Simulation summary

- Cu8PtFe2 (C2/m, #12): LDA magnetization M 0.5 μB per atom
- BaLaMnO4 (I4mm): PET-OMat-S (machine-learned potential) elastic tensor component C44 62.45 GPa, Hill-averaged Poisson ratio 0.269, longitudinal sound speed in the polycrystalline material 5.163 km s⁻¹, polycrystalline transverse sound velocity 2.902 km s⁻¹, Debye temperature Θ_D from the average sound velocity 390.1 K
- TiWRu2Si4 (P2/m), on the lattice of TiWNi2Si4: PBEsol density of electronic states g(E) within roughly 0.2 eV on either side of the Fermi level 0.623 states/eV per atom
- Mg3Pb4S3Se4 (R3m): HSE06 calculated minimum direct band gap 1.316 eV
- GdCN2F (Cmcm, #63), at the lattice parameters of LaCN2F: PBEsol avg. NN distance r_NN 1.725 angstrom, average nearest-neighbor distance at the 9-coordinate Gd site 2.592 angstrom
- Ni3Pd (I4/mmm), no spin: PBEsol volume 11 Å^3/atom
- C10H12Br2CuN4O2 (P-1): optB86b-vdW magnetization M 0.0 μB per atom
- Al2SSe2 (I41md, #109): HSE06 volume 27 Å^3/atom
- AlIrCaO6 (P-31c, #163): SevenNet-0 (machine-learned potential) elastic tensor component C44 32.65 GPa, Hill-averaged Poisson ratio 0.327, longitudinal sound speed in the polycrystalline material 5.046 km s⁻¹, polycrystalline transverse sound velocity 2.556 km s⁻¹, Debye temperature Θ_D from the average sound velocity 368.8 K
- Hf2TiWC4 (C2/m): LDA calculated E_gap 0.0 eV
- Al4Cu3La2Ge (P-4m2, #115): HSE06 calculated E_gap 0.0 eV
- HfTaSnTe6 (P3m1), +1% uniaxial strain along [11-20]: HSE06+D3(BJ) calculated E_gap 0.0 eV
- AgSbS16F6 (C2/c, #15), at a pressure of 0.5 GPa: PET-OMAD-S+D3(BJ) (machine-learned potential) (remark: without LO-TO splitting) maximum zone-center phonon frequency (no LO-TO splitting) 621 cm-1
- VY3O6 (R3, #146): MS1 (remark: doubtful: the run may have ended in a false, metastable or unconverged electronic or spin state) density of electronic states g(E) within roughly 0.2 eV on either side of the Fermi level 0.527 states/eV per atom, spin polarization near the Fermi level 100 %
- Al5Ni2Hf (I4/mmm, #139), (001)-plane biaxial strain: -3%: vdW-DF3-opt1 density of electronic states g(E) within roughly 0.2 eV on either side of the Fermi level 0.268 states/eV per atom, E_strain 21.45 meV atom⁻¹, average in-plane stress (tensile positive) -8.364 GPa
- NbSiC2 (R3m): r2SCAN+rVV10 volumetric mass density 4.741 g/cc, avg. NN distance r_NN 1.770 angstrom, a-axis lattice constant 3.166 angstrom, c-axis lattice parameter 17.55 angstrom, average nearest-neighbor distance at the 3-coordinate Nb site 2.069 angstrom
- Co3Cu2Pd2Ni (P-4m2): EAM (force field) Hill-averaged shear modulus G_H 50.73 GPa, Young's modulus (Voigt–Reuss–Hill average) 136.5 GPa, elastic tensor component C11 178.8 GPa, elastic tensor component C12 130.2 GPa, elastic tensor component C13 130.6 GPa, elastic tensor component C33 185.6 GPa
- La4In2O (I4/mmm): r²SCAN formation energy -1.2 eV/atom
- Pb2CGe (R3m, #160), +0.75% [0001] uniaxial strain: r²SCAN volume 25 Å^3/atom
- infinite-layer NiYO2 (P4/mmm, #123): PBEsol density of electronic states g(E) within roughly 0.2 eV on either side of the Fermi level 0.318 states/eV per atom, average band velocity magnitude at E_F 5.000 10⁵ m/s, spin polarization near the Fermi level -6.34 %
- SiGeO4 (I-4, #82): HSEsol (remark: doubtful) directionally averaged hole effective mass (harmonic mean) 4.617 m_0
- AuMgSb (F-43m, #216), (001)-plane biaxial strain: +2%: HSE06 density of electronic states g(E) within roughly 0.2 eV on either side of the Fermi level 0.097 states/eV per atom, E_strain 4.848 meV atom⁻¹, average in-plane stress (tensile positive) 1.609 GPa
- ZnCuIrRu (F-43m, #216): LDA average band velocity magnitude at E_F 2.252 10⁵ m/s
- double perovskite TaAlSr2O6 (Fm-3m, #225): r²SCAN effective mass of electrons 0.84 m_0
- Zn3SSeTe (Imm2, #44), +1.5% [010] uniaxial strain: r²SCAN directionally averaged hole effective mass (harmonic mean) 0.298 m_0, E_strain 1.271 meV atom⁻¹, uniaxial stress (+ tensile, − compressive) 1.194 GPa
- ZnRu6Fe (P4/mmm, #123): MACE-MPA-0 (machine-learned potential) elastic tensor component C44 122.2 GPa, Hill-averaged Poisson ratio 0.322, longitudinal sound speed in the polycrystalline material 5.835 km s⁻¹, polycrystalline transverse sound velocity 2.987 km s⁻¹, Debye temperature Θ_D from the average sound velocity 417.4 K
- BaTiP2 (Cmcm): rSCAN calculated E_gap 0.0 eV
- BiMoBaO6 (P312, #149): PET-OMat-S (machine-learned potential) volume 17 Å^3/atom
- monoclinic Ag2CO3: r²SCAN volume 13 Å^3/atom [lab value: volume = 12.57 Å³/atom (diffraction)]
- Al5Pt2Nb (I4/mmm, #139): r²SCAN density of electronic states g(E) within roughly 0.2 eV on either side of the Fermi level 0.386 states/eV per atom, Hill-averaged shear modulus G_H 71.19 GPa, Young's modulus (Voigt–Reuss–Hill average) 183.8 GPa, elastic tensor component C11 227.2 GPa, elastic tensor component C12 85.39 GPa, elastic tensor component C13 115.3 GPa
- MoCuF6 (R-3, #148): GAM volume 14 Å^3/atom
- Nb11Ta (Immm, #71): r²SCAN density of electronic states g(E) within roughly 0.4 eV on either side of the Fermi level 1.387 states/eV per atom